Simulation summary

compound; space group; case; method; remark; result; measured
Cd5S2Se3; I-4m2; -; HSE06; -; "theoretical widest gap near the Fermi level 1.671 eV; theoretical gap between filled and empty levels 1.671 eV"; -
Mo2Se3Te; No. 187; -; DD-r2SCANH; -; "theoretical widest gap near the Fermi level 0.951 eV; theoretical gap between filled and empty levels 0.951 eV"; Mo2Se3Te (alloy, P63/mmc): optical gap 1.42 eV (1 layer, photoluminescence peak)
theta-Al2O3; -; Ge at the Al position (4-fold site), 1 out of 24; evGW0@r2SCAN; -; "theoretical widest gap near the Fermi level 3.786 eV; theoretical gap between filled and empty levels 2.754 eV"; undoped Al2O3 (θ, C2/m): band gap 7.4 eV
Ge2In2O7; No. 227; Re at the In position, 1 out of 8; HSE06; doubtful; theoretical widest gap near the Fermi level 2.311 eV; undoped Ge2In2O7 (C2/m): band gap 4.43 eV
Pb5Se3SnTe3; No. 8; -; HSE06; -; "theoretical widest gap near the Fermi level 0.834 eV; theoretical gap between filled and empty levels 0.834 eV"; -
O2Sr; No. 63; Ba at the Sr position, dopant: Ba, 6.25%; HSE06; -; "theoretical widest gap near the Fermi level 4.436 eV; theoretical gap between filled and empty levels 4.436 eV"; -
AsGa3P2; No. 156; Si at the Ga position (site 4 of 6), 1 out of 18; r2SCAN+D3(BJ); -; "theoretical widest gap near the Fermi level 1.132 eV; theoretical gap between filled and empty levels 0.000 eV"; -
Cd2InLiTe4; No. 121; Mg at the In position, 1 out of 4; HSE06; -; "theoretical widest gap near the Fermi level 1.969 eV; theoretical gap between filled and empty levels 0.000 eV"; -
Si2Te3; -; Al substituting for Si (4-fold site) in a sheet, 1 in 16; HSE06; -; "theoretical widest gap near the Fermi level 0.229 eV; theoretical gap between filled and empty levels 0.000 eV"; -
2H-SnS2; P-3m1; Re substituting for Sn, 1 in 9; r2SCAN; -; "theoretical widest gap near the Fermi level 0.623 eV; theoretical gap between filled and empty levels 0.623 eV"; undoped SnS2 (CdI2 type, P-3m1): band gap 2.22 eV (single crystal, 300 K, indirect, allowed transitions, optical absorption)
Br2Cl2Cs2Pt; No. 25; Se at the Br position, 1 out of 8; HSE06; -; "theoretical widest gap near the Fermi level 1.347 eV; theoretical gap between filled and empty levels 1.347 eV; net spin moment of the cell 1 μB; largest spin moment on one atom 0.408 μB"; -
MgP2; No. 64; -; HSE06; -; "theoretical widest gap near the Fermi level 1.326 eV; theoretical gap between filled and empty levels 1.326 eV"; -
AlAs6Ga3In2; No. 25; Se at the As position (site 4 of 4), 1 out of 12; r2SCAN; -; "theoretical widest gap near the Fermi level 0.436 eV; theoretical gap between filled and empty levels 0.000 eV"; -
BaO3Sn; No. 74; -; RS-DDH+SOC; -; "theoretical widest gap near the Fermi level 3.228 eV; theoretical gap between filled and empty levels 3.228 eV"; BaO3Sn (cubic perovskite, Pm-3m): band gap 2.95 eV (single crystal, optical transmission)
AlGaSb2; No. 160; Zn at the Ga position (site 2 of 2), 1 out of 8; PBEsol+D3(BJ); -; "theoretical widest gap near the Fermi level 0.416 eV; theoretical gap between filled and empty levels 0.000 eV"; -
BaZrO3; I4/mcm; -; DD-r2SCANH; -; "theoretical widest gap near the Fermi level 5.611 eV; theoretical gap between filled and empty levels 5.611 eV"; BaZrO3 (cubic perovskite, Pm-3m): band gap 4.74 eV (UV-visible transmittance)
Cu4In3O8Sc; No. 10; -; r2SCAN; -; "theoretical widest gap near the Fermi level 0.958 eV; theoretical gap between filled and empty levels 0.958 eV"; -
CuLa3S7Si; No. 173; Te at the S position (site 2 of 3), 1 out of 14; r2SCAN0; -; "theoretical widest gap near the Fermi level 3.374 eV; theoretical gap between filled and empty levels 3.374 eV"; -
Be2SSe; No. 115; As at the S position, dopant: As, 12.5%; HSE06; -; "theoretical widest gap near the Fermi level 2.644 eV; theoretical gap between filled and empty levels 0.000 eV"; -
BrCl3W; No. 12; Te at the Br position, 1 out of 6; HSE06+D3(BJ); -; "theoretical widest gap near the Fermi level 0.891 eV; theoretical gap between filled and empty levels 0.891 eV; largest spin moment on one atom 0.658 μB"; -
Al2CoO8Te; No. 65; neutral antisite Co on the Al sublattice, 24-site supercell; HSE06; -; "theoretical widest gap near the Fermi level 1.698 eV; theoretical gap between filled and empty levels 1.698 eV; net spin moment of the cell 4 μB; largest spin moment on one atom 1.807 μB"; -
STe3Zn4; No. 1; -; r2SCAN+D3(BJ); -; "theoretical widest gap near the Fermi level 1.320 eV; theoretical gap between filled and empty levels 1.320 eV"; -
CdTe3Zn2; No. 156; I at the Te position (site 1 of 6), 1 out of 18; AM05; -; "theoretical widest gap near the Fermi level 0.550 eV; theoretical gap between filled and empty levels 0.000 eV"; -
AgBiK2; No. 63; -; HSE06; -; "theoretical widest gap near the Fermi level 1.339 eV; theoretical gap between filled and empty levels 1.339 eV"; -